Calculated properties

compound; space group; system; observed; method; remark; result
Sb2STe2; C2/m; constrained to the In2STe2 lattice; -; rev-vdW-DF2; -; calculated energy band gap 0.00 eV
CdPb3S2Se2; R3m; -; -; PET-OMAD-S (machine-learned potential); -; E_form -0.52 eV per atom
gamma-manganese dioxide; C2/m; -; volume 9.73 Å³/atom (diffraction); r2SCAN meta-GGA; not the ground state; average volume per atom 9.7 Å³ per atom
FeMn3Y2Si4; P-4m2; -; -; SevenNet-l3i5 (machine-learned potential); -; average volume per atom 15.6 Å³ per atom
Au3Sb2; Ibam; -; -; HSE06 hybrid DFT; -; mean density of states in a window of roughly ±0.2 eV centred on EF 0.338 states/eV per atom
stannous bromide; Pnma; -; band gap 3.4 eV (powder, 300 K, diffuse reflectance); HSE12s; -; calculated energy band gap 3.11 eV
ordered Ga0.75Al0.25N; P3m1; [0001] axis strained uniaxially by -1.6%; -; r2SCAN meta-GGA; -; "lattice parameter a 3.177 Å; length of lattice vector c 20.25 Å; mass per unit volume 5.480 g/cc; mean NN distance 1.919 Å; shortest Al–neighbor distance in the first coordination shell 1.876 Å; longest center-to-vertex distance in the Al coordination polyhedron 1.913 Å"
CuTa2O6; Cmmm; -; -; WC; -; "mean density of states in a window of roughly ±0.4 eV centred on EF 0.447 states/eV per atom; largest local magnetic moment (spin contribution) 0.003 μB"
HfSSe; P63mc; -; -; r2SCAN+rVV10; -; compression modulus 37 GPa
Ga2S3; R-3m; at 3 GPa; Ga2S3 (Cc) at ambient pressure: band gap 3.2 eV; HSE06+D3(BJ); -; calculated min. direct gap 1.361 eV
LaV2O6; C2/m; -; -; r2SCAN meta-GGA; -; avg. NN distance at the La site (6 neighbors) 2.406 Å
lead monoxide; Fm-3m; constrained to the BaO lattice; unstrained PbO (massicot, Pbcm): bulk modulus 23 GPa (isothermal); PET-OMat-S (machine-learned potential); -; compression modulus 36 GPa
Ta2WVTe8; P3m1; -; -; r2SCAN+rVV10; -; largest local magnetic moment (spin contribution) 1.275 μB
C18H12N2O2; P-1; -; C18H12N2O2 (P-1): optical gap 2.1 eV (film, UV-Vis absorption onset); HISS; -; calculated energy band gap 1.99 eV
Hf4BP3; Pm-3m; -; -; DFT (PBEsol); -; "Poisson's ratio (Voigt–Reuss–Hill average) 0.255; longitudinal wave speed cL in a polycrystal 5.341 km s⁻¹; vt (polycrystal) 3.064 km s⁻¹; θD from the mean sound velocity 397.8 K"
Ga3Ir3NbTa2; Amm2; Amm2 site ordering, fraction of unlike pairs = 67%; -; PET-OMat-S (machine-learned potential); -; energy difference ΔE with respect to the Amm2 arrangement having 0% dissimilar-atom pairs 0.559 meV atom⁻¹
Nb6Si2BC; C2/m; -; -; PET-OMat-S (machine-learned potential); -; frequency of the lowest Γ-point optical mode (negative values denote imaginary frequencies) 134.9 cm-1
ordered IrOBr0.5Cl1.5; C2; -; -; rev-vdW-DF2; -; average volume per atom 19.2 Å³ per atom
Sn2Ga3IrScY2; Amm2; -; -; MS-PBEl; -; mean density of states in a window of roughly ±0.2 eV centred on EF 0.316 states/eV per atom
antiperovskite SnBa3O; -; -; volume 32.34 Å³/atom (diffraction); N12; -; average volume per atom 31.7 Å³ per atom
C4H6N6Se3; C2/c; -; -; LMBJ; -; calculated energy band gap 1.82 eV
MnFe3PtNi3; Imm2; -; -; MACE-MPA-0 (machine-learned potential); -; E_form -0.10 eV per atom
PdCu2Cr; Fm-3m; -; -; DFT (PBEsol); not the ground state; frequency of the lowest Γ-point optical mode (negative values denote imaginary frequencies) 167.6 cm-1
AuCuCe2O2S2; P21/m; -; -; optPBE-vdW; -; calculated energy band gap 0.00 eV
beta-gallium(III) nitride; -; +1.6% strain along [110], no Poisson relaxation; unstrained GaN (cubic, F-43m): band gap 3.3 eV; GLLB-SC; -; calculated energy band gap 2.80 eV
FeTi2N; R-3m; -; -; MACE-MPA-0 (machine-learned potential); doubtful: it relaxed to a cell whose proportions differ from the given one's by over 8%; "arithmetic mean of the Voigt and Reuss shear moduli 45.91 GPa; E_Hill 125.3 GPa; elastic tensor component C11 302.4 GPa; elastic tensor component C12 109.8 GPa; elastic tensor component C13 69.97 GPa; elastic tensor component C33 287.3 GPa"
FeWV6; Amm2; -; -; SevenNet-l3i5 (machine-learned potential); -; average volume per atom 13.3 Å³ per atom
Li4MnTe4; I-42m; -; -; SCAN; -; magnetic moment per atom 0.33 μ_B/atom
Al2Ru2Ce2C; C2/m; -1.5% strain along [100], no Poisson relaxation; -; HSEsol; -; "mean density of states in a window of roughly ±0.2 eV centred on EF 0.458 states/eV per atom; spin polarization around the Fermi energy 0.49 %; largest local magnetic moment (spin contribution) 0.935 μB"
SrBa2O3; C2/m; C2/m atomic arrangement; -; r2SCAN meta-GGA; -; E_form -2.86 eV per atom
wurtzite cadmium(II) oxide; P63mc; Cmc2₁ starting structure; -; TPSS; -; total energy per atom referenced to the wurtzite (B4) structure 0.000 meV atom⁻¹
Ti3Sn; Cmcm; at 12 GPa; -; HISS; -; mean density of states in a window of roughly ±0.2 eV centred on EF 0.531 states/eV per atom